Crystal & Space group & Case & Method & Result & expt. \\
\hline
rutile GeO$_2$ & - & neutral $\mathrm{Vac_{O}}$ defect, 24-atom cell & LDA & theoretical widest DOS gap near the Fermi level E$_F$ 1.422 eV; theoretical electronic gap between occupied and empty levels 1.422 eV & undoped GeO2 (rutile, P42/mnm): band gap 4.68 eV (10 K, optical absorption) \\
ordered PbGe$_{0.5}$Si$_{0.5}$O$_4$ & I$\bar{4}$ & - & MACE-MPA-0+D3(BJ) (machine-learned potential) & cell volume per atom 11.2 A^3/atom & - \\